First-principles data

DFT (PBE) run on rock-salt zirconium mononitride, (001) facet, 13.7 Å film finished: D(E) averaged from about 0.2 eV below to about 0.2 eV above EF = 0.295 states/eV per atom
DFT (PBE) run on rhombohedral Nb2WMo2 (R-3m), (0001) facet, 9.2 Å film finished: D(E) averaged from about 0.2 eV below to about 0.2 eV above EF = 0.882 states/eV per atom
DFT (PBE) run on tetragonal CaMnSi (P4/nmm), (100) facet, 3.9 Å film finished: D(E) averaged from about 0.2 eV below to about 0.2 eV above EF = 0.850 states/eV per atom, spin polarisation in the vicinity of the Fermi level = -12.68 %, largest on-site spin moment = 3.019 μ_B
DFT (PBE) run on L10 PdPt, (101) facet, 13.5 Å film finished: D(E) averaged from about 0.2 eV below to about 0.2 eV above EF = 1.939 states/eV per atom
r2SCAN meta-GGA run on RuIrSi2, (110)-oriented film, about 15 Å thick finished: D(E) averaged from about 0.2 eV below to about 0.2 eV above EF = 0.426 states/eV per atom
r2SCAN meta-GGA run on tetragonal LaCo2Ge2 (I4/mmm) finished: D(E) averaged from about 0.2 eV below to about 0.2 eV above EF = 0.704 states/eV per atom
DFT (PBEsol) run on TaW3Ag (Cm), (010) surface, 9.1 Å film finished: D(E) averaged from about 0.2 eV below to about 0.2 eV above EF = 0.809 states/eV per atom
r2SCAN meta-GGA run on Fe, (0001) film, about 10 Å thick, with Cu for the outermost Fe (remark: doubtful) finished: D(E) averaged from about 0.2 eV below to about 0.2 eV above EF = 0.878 states/eV per atom
DFT (PBE) run on orthorhombic PdNiSi2 (Pmn2_1), (100) facet, 10.2 Å film finished: D(E) averaged from about 0.2 eV below to about 0.2 eV above EF = 0.383 states/eV per atom
DFT (PBEsol) run on tetragonal Ca2CuO2Cl2 (CCOC) (I4/mmm) finished: D(E) averaged from about 0.2 eV below to about 0.2 eV above EF = 0.120 states/eV per atom
DFT (PBEsol) run on rock-salt nickel monohydride, (001) facet, 9.2 Å film (remark: doubtful) finished: D(E) averaged from about 0.2 eV below to about 0.2 eV above EF = 0.525 states/eV per atom
PW91 run on L21 Ni2MnIn finished: D(E) averaged from about 0.2 eV below to about 0.2 eV above EF = 0.688 states/eV per atom, Fermi-surface average of vF = 4.660 10⁵ m/s, spin polarisation in the vicinity of the Fermi level = -34.50 %, largest on-site spin moment = 3.495 μ_B [measured: ordered moment 3.7 μB (for Mn, 15 K, XMCD)]
DFT (PBEsol) run on tetragonal La2Co2O3Se2 (I4/mmm) (remark: not the ground state) finished: D(E) averaged from about 0.2 eV below to about 0.2 eV above EF = 0.552 states/eV per atom, spin polarisation in the vicinity of the Fermi level = -26.66 %, largest on-site spin moment = 2.159 μ_B [measured: ordered moment 3.5 μB (for Co, at 10 K, by neutron diffraction, on a powder)]
DFT (PBEsol) run on Pt2GeSi, (010)-oriented film, about 12 Å thick (on the ordered crystal's own axes), with Pb for the outermost Ge finished: D(E) averaged from about 0.2 eV below to about 0.2 eV above EF = 0.398 states/eV per atom
DFT-LDA run on FeB-type hafnium monosilicide, (100) facet, 13.7 Å film finished: D(E) averaged from about 0.2 eV below to about 0.2 eV above EF = 0.446 states/eV per atom
DFT (PBE) run on orthorhombic TiNiSi, (100) facet, 9.2 Å film finished: D(E) averaged from about 0.2 eV below to about 0.2 eV above EF = 0.703 states/eV per atom
r²SCAN+SOC run on body-centered cubic molybdenum, (110) facet, 6.7 Å film finished: D(E) averaged from about 0.2 eV below to about 0.2 eV above EF = 0.912 states/eV per atom
AM05 run on AgCrTe2 (P-3m1), (11-20) surface, 6.3 Å film finished: D(E) averaged from about 0.2 eV below to about 0.2 eV above EF = 0.286 states/eV per atom, spin polarisation in the vicinity of the Fermi level = 77.52 %, largest on-site spin moment = 3.290 μ_B
DFT (PBEsol) run on rhombohedral CoAl (cobalt monoaluminide) (R-3m), (10-10) facet, 5.4 Å film finished: D(E) averaged from about 0.2 eV below to about 0.2 eV above EF = 0.910 states/eV per atom, spin polarisation in the vicinity of the Fermi level = -27.79 %, largest on-site spin moment = 1.361 μ_B
DFT-LDA run on hcp metallic rhodium, (0001) facet, 4.4 Å film finished: D(E) averaged from about 0.2 eV below to about 0.2 eV above EF = 1.938 states/eV per atom
DFT-LDA run on Ni, (0001) film, about 8 Å thick, with Cu for the outermost Ni finished: D(E) averaged from about 0.2 eV below to about 0.2 eV above EF = 1.190 states/eV per atom, spin polarisation in the vicinity of the Fermi level = -56.16 %, largest on-site spin moment = 0.366 μ_B
DFT (PBEsol) run on zinc-blende iron mononitride, (110) facet, 10.3 Å film (remark: doubtful) finished: D(E) averaged from about 0.2 eV below to about 0.2 eV above EF = 0.734 states/eV per atom
DFT (PBE) run on tetragonal Pd2BC2 (I4/mmm), (110) facet, 8.2 Å film finished: D(E) averaged from about 0.2 eV below to about 0.2 eV above EF = 0.415 states/eV per atom
AM05 run on PtCrSb2, (10-10) film, about 7 Å thick finished: D(E) averaged from about 0.2 eV below to about 0.2 eV above EF = 0.498 states/eV per atom, spin polarisation in the vicinity of the Fermi level = 34.00 %, largest on-site spin moment = 3.072 μ_B